Calculated properties

CdGe2Na2S6 in #9 by PBE0 -> theoretical least direct gap 4.14 eV
Al2Ca3O12Si3 in #230 by revPBE -> isotropic shear modulus 92.3 GPa, isotropic Young's modulus 228 GPa, isotropic Poisson's ratio 0.235, elastic constant C11 271 GPa, elastic constant C12 79.7 GPa, elastic constant C13 79.7 GPa [measured: shear modulus 107 GPa (grossular garnet), Poisson's ratio 0.24 (grossular), C11 322 GPa (295 K, Brillouin scattering), C12 92.2 GPa (grossular garnet, single crystal, 300 K)]
Ag2MoO4 in Fd-3m by DFT-PBE (remark: the highest of several) -> LO phonon at Γ 827 cm⁻¹
B20 FeSi by DFT-HSE06 (remark: in its own antiferromagnetic order) -> net magnetic moment 0.00 μB per atom [measured: FeSi (phase not stated): saturation moment per atom 0.1 μB (5 K, disordered alloy, per Fe atom, magnetisation measurements)]
LBO (B3LiO5), single point on the r2SCAN geometry by evGW0 -> theoretical band gap 10.36 eV [measured: band gap 7.75 eV (298 K, direct)]
antifluorite Mg2Pb by r2SCAN+rVV10 -> lattice constant a 6.806 Å [measured: a = 6.836 Å (300 K)]
HoPt3 in #221 by BEEF-vdW -> lattice constant a 4.136 Å [measured: a = 4.058 Å (ordered Cu3Au type)]
BaIrO3 in Pm-3m by r2SCAN+D4 -> lattice constant a 4.017 Å [measured: a = 4.101 Å (diffraction)]
rutile F2Fe by HSEsol -> lattice constant a 4.660 Å, lattice constant c 3.274 Å [measured: a = 4.67, c = 3.3 Å (rutile type)]
CdCl2 in R-3m by revTPSS (remark: it relaxed far from the starting structure) -> lattice constant a 3.866 Å, lattice constant c 22.094 Å [measured: a = 3.854, c = 17.46 Å (hexagonal)]
Ag7P3PbS12 in #14 by DFT (LDA) -> lattice constant a 10.527 Å, lattice constant b 9.611 Å, lattice constant c 20.711 Å, cell angle β 119.00 degrees
CsCl-type AuTm by r2SCAN+D3 -> volume 21.4 Å³ per atom [measured: volume 21.80 Å³/atom (diffraction)]
corundum-type O3Ti2 in #167 by r2SCAN+D3 -> formation energy -3.19 eV per atom [measured: formation enthalpy -1519 kJ/mol (298 K)]
rock-salt BaS in #225 by PBE0 -> bulk modulus 44 GPa [measured: bulk modulus 55.1 GPa (diamond-anvil powder XRD)]
AuITe in #14 by rVV10 -> theoretical band gap 0.68 eV [measured: optical gap 0.9 eV (approximate value, spectral reflectance)]
B1 CNb by DFT-PBE (remark: the same as its TO mode, since it is a metal in this method) -> LO phonon at Γ 517 cm⁻¹
PbSe2Ta in #187 by r2SCANh -> Debye temperature 188 K [measured: Debye temperature 145 K (single crystal, calorimetric, low-temperature heat capacity)]
La3LuSe6 in Pnnm by revPBE -> volume 28.2 Å³ per atom [measured: volume 26.68 Å³/atom (193 K, diffraction)]
6H-B Ba3NiO9Sb2 by B3LYP -> volume 14.4 Å³ per atom [measured: volume 14.15 Å³/atom (diffraction)]
double perovskite Ba2CoO6W by BLYP -> lattice constant a 8.268 Å [measured: a = 8.103 Å (diffraction)]
TbB4 in P4/mbm by vdW-DF3-opt2 -> elastic constant C33 444 GPa, elastic constant C44 118 GPa, elastic constant C66 135 GPa
B4Mg in #62 by AM05 -> lattice constant a 5.422 Å, lattice constant b 4.378 Å, lattice constant c 7.431 Å [measured: a = 5.464, b = 4.428, c = 7.472 Å (diffraction, on the paper's own axes)]
CoPS3 in #12 by PBE0 -> Debye temperature 241 K
rhombohedral BiI3 in #148 by MS2 -> lattice constant a 7.673 Å, lattice constant c 21.948 Å [measured: a = 7.516 Å (BiI3 type)]
monoclinic GaTe in C2/m by vdW-DF2 -> lattice constant a 18.284 Å, lattice constant b 4.316 Å, lattice constant c 10.995 Å, cell angle β 104.11 degrees [measured: a = 17.404, b = 4.077, c = 10.456 Å (on the paper's own axes)]
AuI in #138 by optB86b-vdW -> lattice constant a 4.261 Å, lattice constant c 14.075 Å [measured: a = 4.35, c = 13.73 Å (tetragonal, powder)]
CeNaP2Se6 in #14 by SCAN -> volume 25.7 Å³ per atom [measured: volume 25.52 Å³/atom (293 K, diffraction)]
Gd-211 (BaCuGd2O5) by DFT (LDA) (remark: in its own antiferromagnetic order) -> net magnetic moment 0.00 μB per atom
FeKO2 in #61 by DFT-r2SCAN -> formation energy -1.81 eV per atom [measured: formation enthalpy -691 kJ/mol (298 K, thermochemical tables)]
ilmenite MgO3Ti by DFT-r2SCAN -> electronic permittivity 4.38
malayaite (CaO5SiSn) by r2SCAN+D3 (remark: of the electrons alone, at long wavelengths) -> refractive index 1.79, birefringence 0.0478 [measured: refractive index 1.784 (malayaite, at 589 nm, single value given for biaxial mineral)]
Cr3Si in #223 by r2SCAN+rVV10 -> lattice constant a 4.491 Å [measured: a = 4.555 Å (A15)]